DFT results

LAK gives Zr₆FeTe₂ (space group No. 189) (+2.25% shear deformation between [0001] and [112̄0]) a density of states within about 0.2 eV of the Fermi level of 0.743 states/eV per atom.
GGA-PBE predicts that ZrNb₂IrSi₄ (space group No. 6) has a density of states within about 0.2 eV of the Fermi level of 0.561 states/eV per atom.
optB86b-vdW gives NiAuMg₂ (space group No. 123) a density of states within about 0.2 eV of the Fermi level of 0.453 states/eV per atom and a mean Fermi velocity of 6.787 10⁵ m/s.
optB86b-vdW gives TiTaC₂ (space group No. 123) a density of states within about 0.2 eV of the Fermi level of 0.302 states/eV per atom and a mean Fermi velocity of 6.758 10⁵ m/s.
LDA gives Mn (space group No. 229) a density of states within about 0.2 eV of the Fermi level of 2.100 states/eV per atom and a mean Fermi velocity of 3.215 10⁵ m/s.
GGA-PBEsol gives RuCo3Si4 (space group R3) (-4.5% uniaxial strain along [1-100], other dimensions held) a density of states within about 0.2 eV of the Fermi level of 0.621 states/eV per atom, a spin polarisation near the Fermi level of -20.31 %, a largest spin moment on one atom of 0.209 μB and a uniaxial stress, positive in tension of -20.45 GPa.
RPBE gives ordered CrW₀.₅Mo₀.₅N₂ (space group No. 8) ((100) in-plane biaxial strain of +2.4%, no out-of-plane cell relaxation) a density of states within about 0.2 eV of the Fermi level of 0.636 states/eV per atom.
r²SCAN predicts that SnCdSeTe (space group No. 6) (in the SnGeSeTe lattice) has a density of states within about 0.2 eV of the Fermi level of 0.198 states/eV per atom.
r²SCAN gives L12 Fe3Pt (space group Pm-3m) (-2.4% biaxial strain in the (001) plane) a density of states within about 0.2 eV of the Fermi level of 0.781 states/eV per atom, a mean Fermi velocity of 3.566 10⁵ m/s, a spin polarisation near the Fermi level of -71.02 % and a largest spin moment on one atom of 3.036 μB. Experiment gives unstrained Fe3Pt (Pm-3m) an ordered moment of 2.7 μB (for Fe).
GGA-PBEsol predicts that Co₂NiSi₆ (space group No. 164) has a density of states within about 0.2 eV of the Fermi level of 0.218 states/eV per atom.
GGA-PBEsol gives ordered Hf₀.₂₅Zr₀.₇₅C (space group No. 221) a density of states within about 0.2 eV of the Fermi level of 0.134 states/eV per atom.
GGA-PBEsol gives ZrTe₂ (space group No. 164) a density of states within about 0.2 eV of the Fermi level of 0.342 states/eV per atom and a mean Fermi velocity of 5.419 10⁵ m/s.
r2SCAN+rVV10 predicts that WTiSSe₃ (space group No. 156) (under biaxial strain of +1% in the (0001) plane) has a density of states within about 0.2 eV of the Fermi level of 0.156 states/eV per atom.
TPSS predicts that WTiO₄ (space group No. 65) (under biaxial strain of +2% in the (010) plane) has a density of states within about 0.2 eV of the Fermi level of 0.640 states/eV per atom.
LDA gives CrMoCN (space group P-6m2) (at 4 GPa) a density of states within about 0.2 eV of the Fermi level of 0.370 states/eV per atom.
AM05 gives AuSbAsI (space group R3m) a density of states within about 0.2 eV of the Fermi level of 0.592 states/eV per atom and a mean Fermi velocity of 5.916 10⁵ m/s.
PBEsol+D3 gives LiInO2 (space group P4/mmm) (remark: doubtful) a density of states within about 0.2 eV of the Fermi level of 0.069 states/eV per atom.
GGA-PBEsol gives RuNi (space group No. 12) (in the RuRh lattice) a density of states within about 0.2 eV of the Fermi level of 1.456 states/eV per atom, a mean Fermi velocity of 2.721 10⁵ m/s, a Drude plasma energy (mean over directions) of 5.239 eV and a resistivity times mean free path, ρλ (mean over directions) of 6.192 10⁻¹⁶ Ω m².
revPBE gives ZrB₂ (space group No. 191) (in the AlB₂ lattice) a density of states within about 0.2 eV of the Fermi level of 0.091 states/eV per atom.
optB88-vdW predicts that ordered Al₀.₅In₀.₅As (space group No. 164) (under an applied pressure of 3 GPa) has a density of states within about 0.2 eV of the Fermi level of 0.454 states/eV per atom.
GGA-PBEsol predicts that YbNi2SiGe (space group I4mm) (+6.75% shear strain between [100] and [001]) has a density of states within about 0.2 eV of the Fermi level of 1.040 states/eV per atom.
GGA-PBEsol gives MnZn₃ (space group No. 194) a density of states within about 0.2 eV of the Fermi level of 0.423 states/eV per atom, a spin polarisation near the Fermi level of -17.89 % and a largest spin moment on one atom of 2.896 μB. When MnZn3 (α) is measured, the ordered moment is 2.5 μB (for Mn, neutron diffraction).
GGA-PBE gives B11 TiAg (space group P4/nmm) a density of states within about 0.2 eV of the Fermi level of 0.452 states/eV per atom and a mean Fermi velocity of 4.027 10⁵ m/s.
WC gives Ag₂Cu₃NiSn₂ (space group No. 6) ((100) in-plane biaxial strain of +3%, no out-of-plane cell relaxation) a density of states within about 0.2 eV of the Fermi level of 0.404 states/eV per atom.
GGA-PBEsol predicts that Si4C (space group C2/m) has a density of states within about 0.2 eV of the Fermi level of 0.089 states/eV per atom.
GGA-PBE predicts that a 2D sheet of AuGaSeTe has a density of states within about 0.2 eV of the Fermi level of 0.653 states/eV per atom.
GGA-PBE gives PtNiGeSi (space group No. 6) a density of states within about 0.2 eV of the Fermi level of 0.356 states/eV per atom.
RPBE gives HfNbC₂ (space group No. 123) a density of states within about 0.2 eV of the Fermi level of 0.305 states/eV per atom, a mean Fermi velocity of 6.984 10⁵ m/s, a shear modulus (Hill average) of 191.8 GPa, a Young's modulus (Hill average) of 462.4 GPa, an elastic constant C11 of 506.6 GPa and an elastic constant C12 of 157.8 GPa.
GGA-PBE gives NaHg₄As₃ (space group No. 123) a density of states within about 0.2 eV of the Fermi level of 0.314 states/eV per atom.
GGA-PBEsol gives PdAl₂Sn₂ (space group No. 164) a density of states within about 0.2 eV of the Fermi level of 0.418 states/eV per atom.
r²SCAN predicts that PdAuAg₆ (space group No. 123) (under biaxial strain of -1.6% in the (001) plane) has a density of states within about 0.2 eV of the Fermi level of 0.205 states/eV per atom, an energy relative to the unstrained cell of 2.741 meV/atom and a mean in-plane stress, positive in tension of -1.845 GPa.
GGA-PBEsol predicts that GeInSbSe₄ (space group No. 119) (in the GeBiSbSe₄ lattice) (remark: doubtful) has a density of states within about 0.2 eV of the Fermi level of 0.254 states/eV per atom.